Calculated properties

Calculations on a sheet of W4As3Te2I3 (Pm) (1 layer) with PBE+D3(BJ) yield a mean distance to the nearest neighbour of 2.637 Å, a height between the outermost atoms of 10.36 Å, a lattice constant a of 3.441 Å and a lattice constant b of 6.033 Å.

With HSE06, we obtain for the (11-20) surface plane of zinc tin nitride (P3m1) (slab thickness = 6.8 Å) an ionization potential of 5.80 eV.

With r2SCAN+SOC, we obtain for the (11-20) surface plane of PbS2Ta (P63/mmc) (slab thickness = 5.1 Å) a calculated band gap of 0.00 eV. When bulk PbS2Ta (P63/mmc) is measured, the band gap is 0 eV (a metal, no gap).

Calculations on Cd2HgS6Zn3 (P1) with GLLB-SC yield a hole mass (harmonic mean over directions) of 0.420 m_e.